Q: What does SevenNet-0 (machine-learned potential) give for tetragonal TaIrCoAl [P4mm]?
A: The min. optical phonon freq. at Γ (imag. as negative) is 77.10 1/cm.

Task: estimate the PET-OMat-S (machine-learned potential) result for tetragonal MnFe2Pt9 [P4/mmm].
Answer: min. optical phonon freq. at Γ (imag. as negative) 58.29 1/cm

Task: estimate the DFT (PBE) result for NaSrP [P-62m] (-0.5% biaxial strain in the (0001) plane).
Answer: min. optical phonon freq. at Γ (imag. as negative) 86.90 1/cm

Task: estimate the SevenNet-l3i5 (machine-learned potential) result for orthorhombic KBiNb2O6 [Amm2].
Answer: min. optical phonon freq. at Γ (imag. as negative) -26.40 1/cm

Q: What does SevenNet-l3i5 (machine-learned potential) give for PtNi3Ge2Si2 [Pm]?
A: The min. optical phonon freq. at Γ (imag. as negative) is 83.95 1/cm.

Q: What does PET-OMat-S (machine-learned potential) give for cubic HfTiSi [F-43m]?
A: The min. optical phonon freq. at Γ (imag. as negative) is 136.6 1/cm.

Q: What does PET-MAD-S 1.6 (machine-learned potential) give for orthorhombic TaWSi4 [Cmmm] (-1.5% uniaxial deformation along [001])?
A: The min. optical phonon freq. at Γ (imag. as negative) is 165.2 1/cm.

Task: estimate the DFT (PBEsol) result for a sheet of Bi2Te3 (+2% biaxial strain in its plane).
Answer: min. optical phonon freq. at Γ (imag. as negative) 38.10 1/cm

Q: What does DFT (PBE) give for alpha-quartz germania [P3221]?
A: The min. optical phonon freq. at Γ (imag. as negative) is 110.3 1/cm, the relative permittivity εr (electronic contribution, averaged over directions) is 3.125, the static refractive index n(0) averaged over directions is 1.768 and the linear birefringence (e-ray index minus o-ray index) is 0.031.
When it is measured, the refractive index is 1.735 (quartz) and the size of the birefringence is 0.04 (hexagonal). When GeO2 (P42/mnm) is measured, the electronic permittivity is 4.1 (in the basal plane).

Q: What does DFT (PBE) give for cubic zirconium trialuminide [Pm-3m] (in the unit cell of RhAl3)?
A: The min. optical phonon freq. at Γ (imag. as negative) is 268.9 1/cm.

Q: What does DFT (LDA) give for rhombohedral ordered In0.5Ga0.5Se [R3m] ((0001) biaxial strain, ε∥ = +2%, ε⊥ = 0)?
A: The min. optical phonon freq. at Γ (imag. as negative) is 46.38 1/cm.

Q: What does MACE-MPA-0 (machine-learned potential) give for orthorhombic ordered MnP0.5As0.5 [Pmn21]?
A: The min. optical phonon freq. at Γ (imag. as negative) is 132.2 1/cm.

Task: estimate the PET-MAD-S 1.6+D3(BJ) (machine-learned potential) result for InS [P-6m2] (+3% biaxial strain in the (0001) plane).
Answer: min. optical phonon freq. at Γ (imag. as negative) 24.33 1/cm

Q: What does GFN1-xTB (tight binding) give for TiZr2TaSe8 [C2/m] (remark: doubtful: it relaxed to a cell whose proportions differ from the given one's by over 8%)?
A: The min. optical phonon freq. at Γ (imag. as negative) is -69.87 1/cm.

Task: estimate the SevenNet-0 (machine-learned potential) result for L10 FePt [P4/mmm] (+1% biaxial strain in the (001) plane, other dimensions held).
Answer: min. optical phonon freq. at Γ (imag. as negative) 98.94 1/cm

Q: What does PET-MAD-S 1.6 (machine-learned potential) give for rhombohedral Sr3Bi2O8 [R-3m]?
A: The min. optical phonon freq. at Γ (imag. as negative) is -113.2 1/cm.

Q: What does rigid-ion Morse (force field) give for SnSiO4 [Cmmm] (-1% biaxial strain in the (001) plane)?
A: The min. optical phonon freq. at Γ (imag. as negative) is -225.4 1/cm.

Task: estimate the DFT (PBEsol) result for BaCaMg4As4 [P2/m] (-2.4% biaxial strain in the (001) plane).
Answer: min. optical phonon freq. at Γ (imag. as negative) 90.20 1/cm

Task: estimate the DFT (PBE) result for tetragonal ordered Ga0.5Al0.5P [P-4m2] ((001) biaxial strain, ε = -1%).
Answer: min. optical phonon freq. at Γ (imag. as negative) 120.4 1/cm, relative permittivity εr (electronic contribution, averaged over directions) 9.296 and static refractive index n(0) averaged over directions 3.049

Task: estimate the PET-OMAD-S (machine-learned potential) result for trigonal AuCuSn2 [P-3m1].
Answer: min. optical phonon freq. at Γ (imag. as negative) 81.39 1/cm

Q: What does DFT (PBE) give for a nanosheet of zinc dichloride?
A: The min. optical phonon freq. at Γ (imag. as negative) is 130.5 1/cm.

Task: estimate the DFT (PBEsol) result for CdZnGe2O6 [R3].
Answer: min. optical phonon freq. at Γ (imag. as negative) 109.3 1/cm, relative permittivity εr (electronic contribution, averaged over directions) 4.562, static refractive index n(0) averaged over directions 2.136 and linear birefringence (e-ray index minus o-ray index) -0.026

Task: estimate the DFT (PBEsol) result for orthorhombic ordered AlP0.5As0.25Sb0.25 [Pmm2] (+3% uniaxial deformation along [001]).
Answer: min. optical phonon freq. at Γ (imag. as negative) 65.36 1/cm

Q: What does DFT (PBEsol) give for tetragonal PbCaHf2O6 [P4/mmm]?
A: The min. optical phonon freq. at Γ (imag. as negative) is -195.6 1/cm, the relative permittivity εr (electronic contribution, averaged over directions) is 5.489, the static refractive index n(0) averaged over directions is 2.343 and the linear birefringence (e-ray index minus o-ray index) is -0.019.